chalcopyrite magnesium silicon diphosphide (space group I4̄2d), [001] axis strained by +1.6%, remaining dimensions unchanged | SCAN | harmonic mean of the directional hole effective masses 0.367 m₀ | energy relative to the unstrained structure 1.488 meV per atom | applied uniaxial stress (σ > 0 for tension) 1.472 GPa
cadmium gallium sulfide (space group Fd3̄m), +2.4% [001] uniaxial strain | PBEsol (remark: doubtful) | harmonic mean of the directional hole effective masses 0.671 m₀ [lab value: unstrained CdGa2S4 (I-4): hole mass = 0.59 m_e (single crystal, 10 K, analysis of measured exciton spectra)]
BaB₂ZrO₆ (space group R3̄), biaxially strained by -2% in the (0001) plane | optB88-vdW (remark: doubtful) | harmonic mean of the directional hole effective masses 7.569 m₀
Ba₂ZnN₂ (space group I4/mmm) | PBEsol+D3 | harmonic mean of the directional hole effective masses 0.619 m₀
Si₃GeAs₄SeO (space group P1) | LDA (remark: doubtful) | harmonic mean of the directional hole effective masses 0.274 m₀
CaAl2SnO6 (space group R32), at 15 GPa | r2SCAN (remark: doubtful) | harmonic mean of the directional hole effective masses 1.859 m₀
SiGe5N8 (space group Pm), +1.5% uniaxial strain along [001], other dimensions held | r2SCAN (remark: doubtful) | harmonic mean of the directional hole effective masses 4.703 m₀
Cs₂Tl₂Br₃Cl₃ (space group Fmm2), [010] axis strained by +1.6%, remaining dimensions unchanged | PBEsol (remark: doubtful) | harmonic mean of the directional hole effective masses 0.532 m₀
NaLaPb₂O₆ (space group I4̄2m), at the lattice parameters of NaLaSn₂O₆ | rev-vdW-DF2 | harmonic mean of the directional hole effective masses 0.646 m₀
Cu₂InAlO₄ (space group Imm2), biaxially strained by -1% in the (100) plane | PBEsol | harmonic mean of the directional hole effective masses 3.066 m₀ | energy relative to the unstrained structure 2.910 meV per atom | mean in-plane stress σ∥ (positive = tensile) -3.768 GPa
WSeS (space group P-6m2), -1.2% biaxial strain in the (0001) plane | PBE+D3(BJ) | harmonic mean of the directional hole effective masses 0.901 m₀ | energy relative to the unstrained structure 4.584 meV per atom | mean in-plane stress σ∥ (positive = tensile) -3.301 GPa
silicon dioxide (space group P6₂22), biaxially strained by +0.75% in the (101̄0) plane | PBE (remark: doubtful) | harmonic mean of the directional hole effective masses 2.704 m₀
carborundum (space group P6₃mc), biaxially strained by +1.6% in the (0001) plane | GFN1-xTB (tight binding) | harmonic mean of the directional hole effective masses 0.765 m₀ | energy relative to the unstrained structure 8.634 meV per atom | mean in-plane stress σ∥ (positive = tensile) 7.453 GPa [lab value: unstrained SiC (alpha, wurtzite, P63mc): hole mass = 1 m_e (300 K)]
Pb₂SnTiO₆ (space group P4/mmm) | PBEsol | harmonic mean of the directional hole effective masses 0.469 m₀
HfZr₃O₈ (space group P4̄m2) | PBE (remark: doubtful) | harmonic mean of the directional hole effective masses 1.564 m₀
Y₃Si₆N₁₁ (space group P4bm) | PBE | harmonic mean of the directional hole effective masses 1.594 m₀
Sb2SSeTe (space group R3m), -0.75% biaxial strain in the (0001) plane | revPBE+D3(BJ) (remark: doubtful) | harmonic mean of the directional hole effective masses 0.311 m₀
CrMoO6, sheet | rSCAN | harmonic mean of the directional hole effective masses 1.181 m₀
Rb₂NiTe₂ (space group Immm) | PBE (remark: doubtful) | harmonic mean of the directional hole effective masses 2.914 m₀
alpha-BeCl2 (space group Ibam) | r2SCAN+D3(BJ) | harmonic mean of the directional hole effective masses 2.907 m₀
aluminium nitride (space group F4̄3m) | PBE+SOC (remark: doubtful) | harmonic mean of the directional hole effective masses 0.662 m₀
LaYH6O6 (space group P-6), on the lattice of YInH6O6 | LAK | harmonic mean of the directional hole effective masses 1.082 m₀
Li₃Ag₃Cl₅Br (space group P3m1) | PBEsol (remark: doubtful) | harmonic mean of the directional hole effective masses 0.887 m₀
Sn₂Ge₂SeTe₃ (space group Cm) | TPSS (remark: doubtful: the gap is so narrow that the bands may be inverted) | harmonic mean of the directional hole effective masses 0.270 m₀
CsLiO (space group P63/mmc) | PBEsol | harmonic mean of the directional hole effective masses 0.766 m₀
MgGeO₂ (space group P4mm) | revTPSS (remark: doubtful) | harmonic mean of the directional hole effective masses 1.568 m₀
MgPbN₂ (space group R3̄m) | PBEsol (remark: doubtful: the gap is so narrow that the bands may be inverted) | harmonic mean of the directional hole effective masses 0.633 m₀
KIF2 (space group R-3m) | PBEsol | harmonic mean of the directional hole effective masses 2.274 m₀
YGaO₃ (space group R3̄c), at the lattice parameters of YAlO₃ | r2SCAN (remark: doubtful) | harmonic mean of the directional hole effective masses 1.286 m₀
GeBi₃SbTe₇ (space group P3m1), at a pressure of 4 GPa | LDA (remark: doubtful: the gap is so narrow that the bands may be inverted) | harmonic mean of the directional hole effective masses 0.023 m₀
W₂SSe₃ (space group P3m1), -0.5% [11̄00] uniaxial strain | GFN1-xTB (tight binding) | harmonic mean of the directional hole effective masses 0.773 m₀ | energy relative to the unstrained structure 0.265 meV per atom | applied uniaxial stress (σ > 0 for tension) -0.926 GPa
ScInO3 (space group C2/m) | RPBE | harmonic mean of the directional hole effective masses 2.774 m₀